formula; space group; system; functional; remark; result; measured
HfSnS2Se2; Pm; sheet, 2 layers; PBE+D3(BJ); doubtful; electron work function 5.83 eV; -
MgIn; R-3m; -; GGA-PBEsol; -; "single-crystal elastic constant C33 74.99 GPa; single-crystal elastic constant C44 27.53 GPa; Hill-averaged Poisson ratio 0.315; polycrystalline P-wave velocity 3.772 km s⁻¹; aggregate shear-wave velocity V_S 1.959 km s⁻¹; Debye temperature from elastic constants 229.7 K"; -
In2PAs; I-42d; (110) surface, 4.2 Å film; GGA-PBEsol; -; theoretical band gap 1.59 eV; -
(10-10)-oriented NiAs-type TiS surface; -; d_slab = 5.6 Å; GGA-PBEsol; -; electron work function 3.94 eV; -
wurtzite CuI; No. 186; Te_{I} defect, 1/18 substitution; GGA-PBE; -; "lattice parameter a 4.283 Å; c lattice constant 7.059 Å; relative change in mean atomic volume -0.213 %"; -
(010)-oriented monoclinic AlInGa4P4As2 surface; No. 8; d_slab = 11.9 Å; GGA-PBE; -; theoretical band gap 0.87 eV; -
Hf2Ti2AlN3; P63/mmc; -; GGA-PBE; -; D(E) averaged from about 0.4 eV below to about 0.4 eV above E_F 0.292 states/eV per atom; -
monoclinic PtNiO4; No. 12; free-standing 2D crystal, N = 2 layers; PBE+D3(BJ); -; valence band maximum below the vacuum level 7.28 eV; -
orthorhombic V3GeN; No. 63; -; r²SCAN; -; D(E) averaged from about 0.2 eV below to about 0.2 eV above E_F 0.701 states/eV per atom; -
Sc2TaNbN4; P-6m2; (11-20) surface, 7.7 Å film; PET-MAD-S 1.6 (machine-learned potential); -; specific surface energy 3.11 J m-2; -
monoclinic Pb3Si3N8; No. 5; -; GGA-PBEsol; -; "lattice parameter a 9.826 Å; unit-cell parameter b 7.197 Å; c lattice constant 6.810 Å; mass per unit volume 7.494 g/cm^3; mean nearest-neighbour distance 1.821 Å; interaxial angle β in the conventional cell 131.2 deg"; -
(001)-oriented monoclinic MnWO4 surface; No. 13; d_slab = 10.0 Å; MACE-MPA-0 (machine-learned potential); -; specific surface energy 1.01 J m-2; -
K4Br3Cl; Pm-3m; -; GGA-PBEsol; -; "relative permittivity ε_r (electronic contribution, averaged over directions) 2.555; n_avg (long-wavelength limit, mean over directions) 1.599; birefringence Δn (n_e − n_o) 0.000"; -
(100)-oriented monoclinic Ti6CN5 surface; No. 12; d_slab = 9.0 Å; GGA-PBE; -; specific surface energy 2.55 J m-2; -
(100)-oriented rutile-type IrO2 surface; -; d_slab = 9.0 Å; GGA-PBEsol; -; "mean nearest-neighbour distance 1.941 Å; distance between the top and bottom atomic planes of the slab 8.657 Å; shortest nearest-neighbor distance 1.928 Å"; -
fcc Ni; -; -; MACE-MPA-0 (machine-learned potential); -; bulk modulus K 216 GPa; bulk modulus = 186 GPa (isothermal)
C; Ia-3; -; CHGNet 0.3.0 (machine-learned potential); -; volume 5.6 Å^3/atom; C (Fd-3m): volume = 5.67 Å³/atom (313 K, diffraction)
monoclinic TaNbN2; No. 8; -; GGA-PBE; -; D(E) averaged from about 0.4 eV below to about 0.4 eV above E_F 0.130 states/eV per atom; -
orthorhombic Cu3TaS2Te2; No. 35; -; DFT-LDA; -; ΔH_f -0.45 eV per atom; -
molysite (FeCl3); R-3; sheet, 2 layers; r2SCAN+rVV10; not the ground state; valence band maximum below the vacuum level 7.88 eV; -
HgMgSeTe; R3m; (11-20) surface, 11.2 Å film; GGA-PBE; -; specific surface energy 0.20 J m-2; -
tetragonal CoNiSi4; No. 123; -; GGA-PBEsol; -; volume 12.6 Å^3/atom; -
Al2In2P2AsSb; Pm; -; revTPSS; -; ΔH_f -0.22 eV per atom; -
trigonal YScAlN3; No. 156; Se_{N} defect (next to 3 Sc and 3 Y), x_Se = 3.7%; GGA-PBE; -; "lattice parameter a 3.231 Å; c lattice constant 7.861 Å; average bond length at the dopant site (6 nearest neighbors) 2.540 Å; relative change in mean atomic volume 2.538 %"; -